{"formula": "Ba in a 10 nm thick Ga20In16N36 layer", "xc": "VASP (PBE+U)", "trap energy ET − EV [eV]": 1.021, "electron capture barrier ΔEb [eV]": 0.0597, "log₁₀ of the SRH-limited carrier lifetime [s]": -9.36, "common logarithm of the IQE at 10 amperes per square centimeter [%]": -1.62}
{"formula": "Hg3TeO6", "sg": "Ia-3", "xc": "DFT-HSE06", "calculated VBM–CBM gap [eV]": 2.5}
{"formula": "aluminum-doped silicon with a dopant concentration of 10^19.9 cm⁻³, grown at 1200 °C under a hydrogen partial pressure of 10^−3.5 bar and subsequently annealed at 400 °C", "xc": "Our DFT code (r2SCAN)", "remark": "in holes, at the solubility limit", "log₁₀ of the upper limit on doping in cm⁻³": 19.92}
{"formula": "PtBaP", "sg": "P213", "case": "(110) face", "xc": "r2SCAN+rVV10", "γ_surf [J/m^2]": 0.9}
{"formula": "MgCsP", "sg": "P4/nmm", "xc": "r2SCAN+rVV10", "density ρ [g/cm³]": 3.67, "cohesive energy of the solid [eV per atom]": 2.86}
{"formula": "CeBaN2", "sg": "P63/mmc", "xc": "DFT-HSE06", "calculated Eg^dir [eV]": 1.71}
{"formula": "ZrHf2TlS6", "sg": "P-62m", "case": "(0001) face", "xc": "DFT-r2SCAN", "work function Φ [eV]": 5.1}
{"formula": "SnNa2O3", "sg": "C2/c", "xc": "the study of doping limits (r2SCAN, against HSE06's band edges)", "n-type pinning energy below the CBM [eV]": -0.61}
{"formula": "Au5K", "sg": "P6/mmm", "xc": "DFT-r2SCAN", "net spin moment [Bohr magnetons per atom]": 0.0}
{"formula": "IrGa2", "sg": "Fm-3m", "case": "(111) surface", "xc": "DFT-r2SCAN", "γ_surf [J/m^2]": 1.0}
{"formula": "ZrNF", "sg": "P21/c", "case": "gap: HSE06", "xc": "the Bethe-Salpeter equation (on r2SCAN's bands, from HSE06's gap)", "first bright exciton energy (based on the HSE06 gap) [eV]": 3.34}
{"formula": "CeNaNTe", "sg": "P4/nmm", "case": "(001) face", "xc": "r2SCAN+rVV10", "γ_surf [J/m^2]": 0.4}
{"formula": "RbAu", "sg": "Fm-3m", "xc": "DFT-HSE06", "calculated Eg^dir [eV]": 2.64, "calculated Eg (with SOC) [eV]": 2.60}
{"formula": "4H-SiC", "sg": "P63mc", "xc": "DFT-r2SCAN", "formation energy [eV per atom]": -0.3, "measured": "formation enthalpy -66.6 kJ/mol (4H)"}
{"formula": "Td-IrTaTe4", "xc": "optB86b-vdW", "formation energy [eV per atom]": -0.3}
{"formula": "V2TiC", "sg": "I4/mmm", "xc": "r2SCAN+rVV10", "net spin moment [Bohr magnetons per atom]": 0.1}
{"formula": "Heusler VFe2Si", "xc": "DFT-r2SCAN", "cell volume per atom [Å³/atom]": 11, "measured": "volume 11.15 Å³/atom (diffraction)"}
{"formula": "MoNa3O3N", "sg": "Pmn21", "xc": "DFT-HSE06", "calculated VBM–CBM gap [eV]": 5.0}
{"formula": "VBa2KO5", "sg": "I4/mcm", "xc": "DFT-r2SCAN", "calculated Eg^dir [eV]": 1.85}
{"formula": "Ru2PrB2", "sg": "Fddd", "xc": "DFT-r2SCAN", "formation energy [eV per atom]": -0.6}
{"formula": "Tb2Ni2Cd", "sg": "Cmmm", "xc": "DFT-r2SCAN", "remark": "4f moments left out", "net spin moment [Bohr magnetons per atom]": 0.0}
{"formula": "Al8Re4La", "sg": "I4/mmm", "xc": "DFT-PBE", "density ρ [g/cm³]": 8.36, "E_hull (compound itself excluded from the hull) [meV/atom]": 21, "cohesive energy of the solid [eV per atom]": 5.18, "density of states at the Fermi energy [per eV per atom]": 0.35}
{"formula": "half-Heusler BiPtYb", "case": "(111) face", "xc": "r2SCAN+rVV10", "γ_surf [J/m^2]": 1.2}
{"formula": "negatively charged NV center in 3C-SiC with a ¹³C abundance of 2.75% and a ²⁹Si abundance of 1%", "xc": "r2SCAN hyperfine tensors", "mean number of nuclear memory spins per centre": 0.506}
{"formula": "SnTe3O8", "sg": "Ia-3", "xc": "DFT-r2SCAN", "density ρ [g/cm³]": 5.87, "cohesive energy of the solid [eV per atom]": 4.01, "measured": "density 6.02 g/cm³ (cubic, experimental density)"}
{"formula": "AuKF6", "sg": "R-3", "xc": "DFT-r2SCAN", "formation energy [eV per atom]": -1.7}
{"formula": "Th3Si5Te", "sg": "Ama2", "xc": "r2SCAN+rVV10", "density ρ [g/cm³]": 7.71, "E_hull (compound itself excluded from the hull) [meV/atom]": 44, "cohesive energy of the solid [eV per atom]": 5.84, "density of states at the Fermi energy [per eV per atom]": 0.33}
{"formula": "Mo2OsB2", "sg": "P4/mbm", "xc": "DFT-r2SCAN", "cell volume per atom [Å³/atom]": 11}
{"formula": "SnF2", "sg": "Fm-3m", "xc": "DFT-r2SCAN", "cell volume per atom [Å³/atom]": 16, "measured": "SnF2 (P212121): volume 18.11 Å³/atom (diffraction)"}
{"formula": "BiCd2O6P", "sg": "Pnma", "xc": "r2SCAN+U, scaled to measurement", "Mn²⁺ emission energy (r2SCAN+U) [eV]": 1.59}
{"formula": "ScY3O6", "sg": "Ia-3", "xc": "DFT-HSE06", "calculated VBM–CBM gap [eV]": 5.4}
{"formula": "Li–O pair in GaN", "xc": "VASP (PBE+U)", "trap energy ET − EV [eV]": 0.8984, "activation energy for hole capture [eV]": 0.0778, "temperature of the DLTS peak maximum [K]": 369, "rate coefficient for radiative electron capture [10⁻¹³ cm³/s]": 0.190}